BEEF-vdW gives the Pt-Ni-Ag compound Pt4NiAg in P4/mmm (AFM stacking of FM (110) layers) (remark: doubtful: differences from other cells or methods may come from unequal k-meshes, smearings or other settings) a density of states within about 0.4 eV of the Fermi level of 1.195 states/eV per atom.
As measured, PtSn4 (Ccce) has a = 6.418, b = 11.366, c = 6.384 Å (orthorhombic PtSn4, Ccce setting, diffraction refinement, on the paper's own axes). DFT (r2SCAN) predicts that PtSn4 in Ccce has a lattice constant a of 6.460 Å, a lattice constant b of 11.46 Å, a lattice constant c of 6.459 Å, a density of 9.305 g/cm³, a mean distance to the nearest neighbour of 2.801 Å and a shortest distance from Pt to its first shell of neighbours of 2.801 Å.
r2SCAN+D3(BJ) predicts that C5H8F4N2O in C2/c (at a pressure of 2 GPa) has a longest distance from C to its first shell of neighbours of 1.539 Å and a change in volume of -9.553 %.
hybrid DFT (HSE06) gives Pb2UP2O10 in C2/m (remark: doubtful: it relaxed to a cell whose proportions differ from the given one's by over 8%) a calculated band gap of 4.64 eV.
r2SCAN+D3(BJ) predicts that PN2Cl5 in P1 has an energy of formation of -0.58 eV/atom.
SCAN gives Cs2O (cesium oxide) in Pnnm an energy relative to the R-3m structure of 57.38 meV/atom.
r2SCAN-L gives the Ru-Rh-Ni-Ti compound Ru2RhNi2Ti5 in R-3m a density of states within about 0.2 eV of the Fermi level of 0.936 states/eV per atom.
DFT-PBEsol gives inverse Heusler CoMn2Ge in F-43m (biaxially strained by -2.25% in the (001) plane) a volume of 11.1 Å³/atom.
PBEsol+SOC gives Y2ZnSi (yttrium zinc silicide) in P4/mmm (lattice fixed to that of La2ZnSi) (remark: doubtful) a density of states within about 0.2 eV of the Fermi level of 0.571 states/eV per atom.
r2SCAN+D3(BJ) predicts that 2H-NbS2 (+2% [11-20] uniaxial strain) has a density of states within about 0.2 eV of the Fermi level of 0.902 states/eV per atom, an energy relative to the unstrained cell of 3.534 meV/atom and a uniaxial stress, positive in tension of 3.042 GPa.
SCAN gives alpha-PbO2-type SnO2 in Pbcn (biaxially strained by -1.5% in the (100) plane) a median energy of the optical transitions of 9.751 eV, an energy relative to the unstrained cell of 3.744 meV/atom and a mean in-plane stress, positive in tension of -3.628 GPa.
DFT (r2SCAN) gives W3CrB4 in Imm2 (+1.5% uniaxial strain along [100]) a longest distance from W to its first shell of neighbours of 2.509 Å and a mean transverse strain of -0.406 %.
DFT-PBEsol gives CaYSe2 in P63/mmc a bulk modulus of 66 GPa.
SOGGA predicts that Pt2GeSn in Fdd2 has an energy of formation of -0.53 eV/atom.
DFT-PBEsol predicts that K2Ba2SbBi in P4mm (remark: doubtful) has a hole mass (harmonic mean over directions) of 0.912 m_e.
r2SCAN+rVV10 gives Bi3SbTe6 in R-3m (at 4 GPa) a volume of 31.5 Å³/atom.
optPBE-vdW gives AgC6F5 in Cmcm a hole mass (harmonic mean over directions) of 1.075 m_e.
SevenNet-0 (machine-learned potential) gives the Pt-In compound Pt2In3 in P-3m1 (-2% [11-20] uniaxial strain) an energy relative to the unstrained cell of 1.539 meV/atom and a uniaxial stress, positive in tension of -1.132 GPa.
rev-vdW-DF2 gives Sc3TeS2 in P-3m1 (at a pressure of 2 GPa) a calculated band gap of 0.00 eV.
r2SCAN+SOC predicts that CaNbS3 (calcium niobium sulfide) in Pm-3m has an energy of formation of -1.38 eV/atom.
DFT (r2SCAN) gives the Ta-Ag compound Ta5Ag3 in C2/m a volume of 17.8 Å³/atom.
DFT (r2SCAN) gives the Pt-Pd compound Pt2Pd5 in C2/m (biaxially strained by -2% in the (001) plane) a calculated band gap of 0.00 eV.
r2SCAN+D3(BJ) predicts that Al2In2SbAs3 in P3m1 has a calculated band gap of 0.57 eV.
HSE06+D3(BJ) predicts that O in P42/mnm (remark: doubtful: it relaxed to a cell whose proportions differ from the given one's by over 8%) has a volume of 19.2 Å³/atom.